[EAM (force field)] MoCo2Al in Fm-3m: Hill-averaged shear modulus GH = 34.34 GPa, E_VRH = 95.10 GPa, C11 = 153.2 GPa, C12 = 129.4 GPa, C44 = 67.24 GPa, Hill-averaged Poisson ratio = 0.385
[DFT-PBEsol] spinel CoCr2O4 in Fd-3m: volume = 10.0 Å³ per atom; vs expt.: volume 10.34 Å³/atom (diffraction)